Computed values

Compound & Space group & Case & Method & Remark & Result & measured \\
\hline
Ca1 O3 Sb1 & C2/m & using the SrSbO3 cell parameters & DSH & - & calculated bandgap energy 2.66 eV & - \\
C6 Ge2 Si3 Sn1 & P1 & - & SOGGA & doubtful: the gap is so narrow that the bands may be crossed or inverted & calculated direct band gap 0.978 eV & - \\
Cu1 Ga1 O3 S1 Sr2 & P4/nmm & strained +3.6% in shear between [001] and [110] & r2SCANh & - & calculated bandgap energy 1.90 eV & unstrained Cu1 Ga1 O3 S1 Sr2 (P4/nmm): band gap 2.43 eV (powder, diffuse reflectance) \\
Ba1 Si1 Te3 & C2/m & - & r2SCAN & - & orientationally averaged effective hole mass (harmonic average) 0.499 m0 & - \\
Sc2AsTe & R-3m & - & HSE06 & - & calculated bandgap energy 0.00 eV & - \\
Ba2MgAgAl4 & C2/m & +1.6% uniaxial strain along [010] & optB88-vdW & - & density of states within about 0.2 eV of the Fermi energy 0.699 states/eV per atom & - \\
Fe1 O6 Sr2 Ta1 & P4/mmm & under biaxial strain of +2% in the (001) plane & PET-OMat-S (machine-learned potential) & - & mean atomic volume 13.4 A^3/atom & unstrained Fe1 O6 Sr2 Ta1 (P21/c): volume 12.57 Å³/atom (diffraction) \\
As1 P1 Po3 & P2/c & - & LDA & - & calculated bandgap energy 0.00 eV & - \\
PbGe3 & P3m1 & on the lattice of SnGe3 & r2SCAN & - & density of states within about 0.2 eV of the Fermi energy 0.248 states/eV per atom & - \\
Ag6 Au2 Mn1 & P-1 & under uniaxial strain of -1% in the [100] direction & r2SCAN & - & density of states within about 0.2 eV of the Fermi energy 0.305 states/eV per atom; degree of spin polarisation around E_F -13.58 %; largest on-site spin moment 4.133 μ_B & - \\
Ba1 Ge2 Pb1 Rh1 & I4mm & - & vdW-DF2 & - & mean atomic volume 27.2 A^3/atom & - \\
Be1 Cd5 S4 Te2 & P3m1 & - & PBEsol & - & min. optical phonon freq. at Γ (imag. as negative) 23.38 cm⁻¹ & - \\
Ag1 Al3 Co1 Ni1 & I4/mmm & - & PBEsol+SOC & - & density of states within about 0.4 eV of the Fermi energy 0.491 states/eV per atom & - \\
Fe1 Pt4 Rh1 & Amm2 & - & LDA & doubtful: it includes the strain energy of another functional's geometry & ΔE_f 0.00 eV/atom & - \\
IrGa & R-3m & - & optB88-vdW & - & calculated bandgap energy 0.00 eV & - \\
thortveitite-type Mn2As2O7 & - & spin-restricted & optPBE-vdW & - & calculated bandgap energy 0.00 eV & - \\
Ge2 Ir1 La1 Mg1 & F222 & chemically ordered, I-4m2 & HSE06 & - & density of states within about 0.4 eV of the Fermi energy 0.371 states/eV per atom & - \\
ordered KBr0.8I0.2 & C2/m & - & r2SCAN & - & mean atomic volume 37.7 A^3/atom & - \\
Cr1 Hf1 N6 Zr4 & C2/m & - & HSE06 & - & density of states within about 0.4 eV of the Fermi energy 0.222 states/eV per atom; degree of spin polarisation around E_F -19.38 %; largest on-site spin moment 2.055 μ_B & - \\
Ni2 Si2 Zr1 & I4/mmm & - & r2SCAN+SOC & - & density of states within about 0.2 eV of the Fermi energy 0.549 states/eV per atom & - \\
In4 O9 Y2 & Cm & - & PET-MAD-S 1.6 (machine-learned potential) & - & mean atomic volume 12.8 A^3/atom & - \\
Fe1 Mo1 Ti6 & I4/mmm & - & PET-OMat-S (machine-learned potential) & - & stiffness matrix element C44 30.56 GPa; Voigt-Reuss-Hill Poisson ratio ν_VRH 0.364; longitudinal wave speed c_L in a polycrystal 5.469 km/s; v_t (polycrystal) 2.525 km/s; elastic-constant Debye temperature T_D 336.9 K & - \\
Ni3Fe & Pmmn & -3% biaxial strain in the (001) plane & PBEsol & - & magnetic moment per atom 1.11 μB/atom & unstrained Fe0.25Ni0.75 (Pm-3m): saturation moment per atom 1.22 μB (single crystal, 300 K, atomically ordered, volume magnetization) \\
ordered Mg0.75Zn0.25S & P-43m & - & vdW-DF3-opt1 & - & calculated direct band gap 2.869 eV & - \\
Hf5Ga2C3 & R-3m & -0.8% biaxial strain in the (10-10) plane & r2SCAN & - & ε_⊥ (normal to the (10-10) plane) 0.378 % & - \\
Hf1 O8 Si2 Zr1 & Cm & - & PBEsol & - & orientationally averaged effective hole mass (harmonic average) 3.228 m0 & - \\
Ba7 N2 Sb3 & I4/mmm & - & SG4 & - & density of states within about 0.4 eV of the Fermi energy 0.534 states/eV per atom & - \\
Cs2ScAgBr6 & Fm-3m & - & HSE06+BSE & - & binding energy E_b of the lowest-energy direct exciton 1.042 eV; energy of the first bright exciton 3.371 eV; refractive index at 589 nm including excitonic effects 2.070 & - \\
Nb3 S5 Se3 Sn1 & P3m1 & under 1.5 GPa pressure & GFN1-xTB (tight binding) & - & density of states within about 0.4 eV of the Fermi energy 0.860 states/eV per atom & - \\
TiMn2Se6 & P-3m1 & - & HSE06 & - & magnetic moment per atom 0.67 μB/atom & - \\
Cu2 Fe1 Ni1 & I-4m2 & using the FePtCu2 cell parameters & HSE06 & - & magnetic moment per atom 0.97 μB/atom & - \\
Sb2STe2 & P2/m & -1% uniaxial strain along [010] & HSE06+D3 & - & calculated bandgap energy 0.52 eV & - \\